At the HSE06 hybrid DFT level, rhombohedral cadmium zinc sulfide CdZn5S6 (R3, No. 146) (+4.5% axial strain in the [11-20] direction) shows a lattice constant a of 6.728 angstrom, a cell length c of 18.89 angstrom, a theoretical density of 4.128 g/cm³, a ⟨dNN⟩ of 2.371 angstrom, a minimum distance from S to its nearest neighbors of 2.344 angstrom and a distance from S to its farthest first-shell neighbor of 2.542 angstrom.
According to HSE06 hybrid DFT, delafossite YCuO2 (R-3m, No. 166) ((0001) biaxial strain, ε = +3%) has a lattice constant a of 3.627 angstrom, a cell length c of 16.81 angstrom, a theoretical density of 4.796 g/cm³, a ⟨dNN⟩ of 1.944 angstrom, a minimum distance from Y to its nearest neighbors of 2.313 angstrom and a distance from Y to its farthest first-shell neighbor of 2.313 angstrom. As measured, unstrained YCuO2 (delafossite, R-3m) has a = 3.533, c = 17.136 Å.
According to r2SCAN meta-GGA, monoclinic indium gallium antimonide In2GaSb3 (C2/c, No. 15) (remark: doubtful: the k-mesh, or the interpolation on it, may be too coarse) has a lattice constant a of 7.300 angstrom, a cell parameter along the b axis of 12.62 angstrom and a cell length c of 7.359 angstrom.
At the rVV10 level, orthorhombic O (Cmcm, No. 63) (relaxed from Cmcm) (remark: doubtful) shows a lattice constant a of 7.483 angstrom and a cell parameter along the b axis of 4.065 angstrom.
According to r2SCAN meta-GGA, orthorhombic calcium lead telluride CaPb2Te3 (Immm, No. 71) (-1% axial strain in the [010] direction) has a lattice constant a of 4.595 angstrom, a cell parameter along the b axis of 6.428 angstrom, a cell length c of 13.82 angstrom, a theoretical density of 6.810 g/cm³, a ⟨dNN⟩ of 3.214 angstrom and a minimum distance from Ca to its nearest neighbors of 3.214 angstrom.
At the r2SCAN meta-GGA level, rhombohedral Ge5Si8C (R3m, No. 160) shows a lattice constant a of 3.812 angstrom, a cell length c of 65.53 angstrom, a theoretical density of 3.623 g/cm³, a ⟨dNN⟩ of 2.295 angstrom, a minimum distance from Si to its nearest neighbors of 2.266 angstrom and a distance from Si to its farthest first-shell neighbor of 2.399 angstrom.
According to r2SCAN meta-GGA, CsZn4N2As (P4/mmm) has a lattice constant a of 3.787 angstrom, a cell length c of 9.776 angstrom, a theoretical density of 5.889 g/cm³ and a ⟨dNN⟩ of 2.324 angstrom.
At the DFT (PBEsol) level, orthorhombic copper gallium manganese selenide Cu2GaMnSe4 (Fmm2, No. 42) shows a lattice constant a of 7.879 angstrom, a cell parameter along the b axis of 7.880 angstrom, a cell length c of 11.00 angstrom, a theoretical density of 5.520 g/cm³ and a ⟨dNN⟩ of 2.388 angstrom.
According to HSE06 hybrid DFT, tetragonal Ag3PS4 (I-42m, No. 121) has a lattice constant a of 5.691 angstrom, a cell length c of 10.87 angstrom, a theoretical density of 4.557 g/cm³, a ⟨dNN⟩ of 2.248 angstrom, a minimum distance from P to its nearest neighbors of 2.050 angstrom and a distance from P to its farthest first-shell neighbor of 2.050 angstrom.
At the r2SCAN+D3(BJ) level, trigonal W3S4Se2 (P3m1, No. 156) shows a lattice constant a of 3.209 angstrom, a cell length c of 19.50 angstrom, a theoretical density of 7.997 g/cm³ and a ⟨dNN⟩ of 2.448 angstrom.
At the HSE06 hybrid DFT level, monoclinic C4H7BrINTe2 (Cc, No. 9) shows a lattice constant a of 18.59 angstrom, a cell parameter along the b axis of 6.516 angstrom, a cell length c of 13.33 angstrom, a theoretical density of 2.983 g/cm³, a ⟨dNN⟩ of 1.471 angstrom and an angle β between the conventional lattice vectors a and c of 132.9 °.
According to r2SCAN meta-GGA, orthorhombic Ba2RhPdSn4 intermetallic (Amm2, No. 38) ((100) biaxial strain, ε = +1.5%) has a lattice constant a of 7.635 angstrom, a cell parameter along the b axis of 4.476 angstrom, a cell length c of 12.96 angstrom, a theoretical density of 7.187 g/cm³, a ⟨dNN⟩ of 2.937 angstrom and a minimum distance from Pd to its nearest neighbors of 2.778 angstrom.
At the r2SCAN meta-GGA level, bcc Sr ((111) biaxial strain, ε = +0.75%) shows a lattice constant a of 4.833 angstrom, a theoretical density of 2.578 g/cm³, a ⟨dNN⟩ of 4.160 angstrom, a minimum distance from Sr to its nearest neighbors of 4.160 angstrom, a distance from Sr to its farthest first-shell neighbor of 4.194 angstrom and an out-of-plane strain ε⊥ for the (111) orientation of -0.177 %. Experiment gives unstrained Sr (γ, bcc, Im-3m) a = 4.84 Å (above 605 C) and a density of 2.52 g/cm³ (high-temperature phase, actual measurement temperature unclear).
At the r2SCAN meta-GGA level, a 2D sheet of Sb2SeS2 shows a lattice constant a of 3.873 angstrom, a cell parameter along the b axis of 11.16 angstrom, a ⟨dNN⟩ of 2.524 angstrom, a separation of the outermost nuclei along the surface normal of 5.250 angstrom, a minimum distance from Sb to its nearest neighbors of 2.422 angstrom and a distance from Sb to its farthest first-shell neighbor of 3.220 angstrom.
At the r2SCAN meta-GGA level, tetragonal Nb2Si3C5 (I-4m2, No. 119) ((001) biaxial strain, ε = -3.6%) shows a lattice constant a of 3.080 angstrom, a cell length c of 23.94 angstrom, a theoretical density of 4.827 g/cm³, a ⟨dNN⟩ of 1.924 angstrom, a minimum distance from C to its nearest neighbors of 1.871 angstrom and a distance from C to its farthest first-shell neighbor of 2.087 angstrom.
At the r2SCAN meta-GGA level, zircon LuVO4 (+0.5% axial strain in the [110] direction) shows a lattice constant a of 7.038 angstrom, a cell length c of 6.227 angstrom, a theoretical density of 6.242 g/cm³, a ⟨dNN⟩ of 1.801 angstrom, a minimum distance from V to its nearest neighbors of 1.711 angstrom and a distance from V to its farthest first-shell neighbor of 1.711 angstrom. In the lab, LuVO4 (zircon-type, I41/amd) shows a density of 6.266 g/cm³ (single crystal, 296 K, X-ray density, single-crystal X-ray diffraction). In the lab, unstrained LuVO4 (I41/amd) shows a = 7.027, c = 6.231 Å (295 K, powder XRD).
At the DFT (PBEsol) level, trigonal lead bismuth oxide PbBi2O6 (P-31m, No. 162) (at p = 7.5 GPa) shows a lattice constant a of 5.579 angstrom, a cell length c of 4.887 angstrom, a theoretical density of 9.092 g/cm³, a ⟨dNN⟩ of 2.147 angstrom and a mean Bi-site bond distance (CN = 6) of 2.112 angstrom.
At the HSE06 hybrid DFT level, tetragonal GeSe2 (I-42d, No. 122) ((001) biaxial strain, ε = +2.4%) shows a lattice constant a of 6.155 angstrom, a cell length c of 9.296 angstrom, a theoretical density of 4.348 g/cm³, a ⟨dNN⟩ of 2.371 angstrom, a minimum distance from Ge to its nearest neighbors of 2.371 angstrom and a distance from Ge to its farthest first-shell neighbor of 2.371 angstrom. Experiment gives unstrained GeSe2 (I-42d) a = 5.731, c = 9.691 Å (powder X-ray diffraction). Experiment gives unstrained GeSe2 (amorphous) a density of 4.22 g/cm³.
According to r2SCAN meta-GGA, trigonal Ge5Si10C (P3m1, No. 156) ((0001) biaxial strain, ε = +1%) has a lattice constant a of 3.841 angstrom, a cell length c of 25.11 angstrom, a theoretical density of 3.395 g/cm³, a ⟨dNN⟩ of 2.307 angstrom, a minimum distance from Si to its nearest neighbors of 1.926 angstrom and a distance from Si to its farthest first-shell neighbor of 2.421 angstrom.
At the r2SCAN meta-GGA level, NiAs-type NbS shows a lattice constant a of 3.297 angstrom, a cell length c of 6.633 angstrom, a theoretical density of 6.647 g/cm³, a ⟨dNN⟩ of 2.524 angstrom, a minimum distance from Nb to its nearest neighbors of 2.524 angstrom and a distance from Nb to its farthest first-shell neighbor of 2.524 angstrom. Measurements on it find a = 3.33, c = 6.39 Å (NiAs type).
At the HSE06 hybrid DFT level, Sr2CuN2O8 (C2/m) shows a lattice constant a of 11.43 angstrom, a cell parameter along the b axis of 4.805 angstrom, a cell length c of 6.300 angstrom, a theoretical density of 3.897 g/cm³, a ⟨dNN⟩ of 1.593 angstrom and an angle β between the conventional lattice vectors a and c of 103.4 °.
At the HSE06+D3 level, monoclinic SnGeSSe3 (P2_1/m, No. 11) shows a lattice constant a of 6.301 angstrom, a cell parameter along the b axis of 3.658 angstrom, a cell length c of 12.63 angstrom, a theoretical density of 5.252 g/cm³, a ⟨dNN⟩ of 2.528 angstrom and an angle β between the conventional lattice vectors a and c of 90.11 °.
According to r2SCAN meta-GGA, tetragonal Hf2Cu2GeSiAs2 (P-4m2, No. 115) has a lattice constant a of 3.654 angstrom, a cell length c of 9.651 angstrom, a theoretical density of 9.469 g/cm³ and a ⟨dNN⟩ of 2.590 angstrom.
According to r2SCAN+D3(BJ), monoclinic Pd2GeO6 (C2/m, No. 12) has a lattice constant a of 12.26 angstrom, a cell parameter along the b axis of 2.978 angstrom, a cell length c of 5.580 angstrom, a theoretical density of 6.260 g/cm³, a ⟨dNN⟩ of 1.955 angstrom and an angle β between the conventional lattice vectors a and c of 96.69 °.